[r²SCAN+rVV10] Zn3Sn3P4 in P-1: cell volume per atom = 23.4 Å3/atom
[r2SCAN meta-GGA] monoclinic Ge2N in Pm, no. 6: cell volume per atom = 16.6 Å3/atom
[r2SCAN meta-GGA] orthorhombic Na2BeO2 in Fmmm, no. 69: cell volume per atom = 10.7 Å3/atom [lab value: Na2BeO2 (P21): volume = 11.89 Å³/atom (diffraction)]
[r2SCAN meta-GGA] rhombohedral Nb4C3N in R-3m, no. 166: cell volume per atom = 11.1 Å3/atom
[r2SCAN meta-GGA] orthorhombic Zn3O2 in Cmc21, no. 36: cell volume per atom = 12.7 Å3/atom
[r2SCAN meta-GGA] Mn5Ir2Ga in P-4m2: cell volume per atom = 14.0 Å3/atom
[r²SCAN+U] orthorhombic Rb3LiMn2ScF11 in Fmmm, no. 69: cell volume per atom = 14.3 Å3/atom
[r2SCAN meta-GGA] tetragonal AlPO4 in I-42m, no. 121: cell volume per atom = 12.3 Å3/atom [lab value: AlPO4 (P3121): volume = 12.89 Å³/atom (diffraction)]